We ran PET-OMat-S (machine-learned potential) on tetragonal Sm4SbSe3 [I4/mmm] (-3% (001) biaxial strain) and found that its mean atomic volume is 25.8 Å^3/atom.
Experimentally, C6H12O6Re2S2 (P-1) at ambient pressure has a volume of 11.32 Å³/atom (173 K, diffraction). When triclinic C6H12O6Re2S2 [P-1] (pressure: 2 GPa) is calculated with rVV10, the mean atomic volume is 10.0 Å^3/atom.